First-principles data

1. alpha-cadmium sulfate(100) surface, film thickness 6.6 Å: HSE06@PBE theoretical smallest direct gap 4.989 eV
2. Ti2Ta2P3N (space group I4/mmm, No. 139): LDA cell volume per atom 14.1 Å³/atom
3. Ni3TeO6 (space group R3): PBEsol (remark: not the ground state) a 5.088 Å, c-axis lattice parameter 13.67 Å [experimental value: a = 5.11, c = 13.74 Å (trigonal (rhombohedral lattice), corundum-related, 300 K, hexagonal setting, X-ray diffraction)]
4. monoclinic gallium(III) sulfide (space group Cc, No. 9): LDA a 10.95 Å, unit-cell edge length b 6.314 Å, c-axis lattice parameter 6.962 Å, crystallographic density Dx 3.793 g/cm^3, average nearest-neighbor distance 2.250 Å, β angle of the conventional unit cell 121.0 ° [experimental value: a = 11.121, b = 6.409, c = 7.012 Å (powder, synchrotron X-ray diffraction, on the paper's own axes), density = 3.65 g/cm³ (298 K)]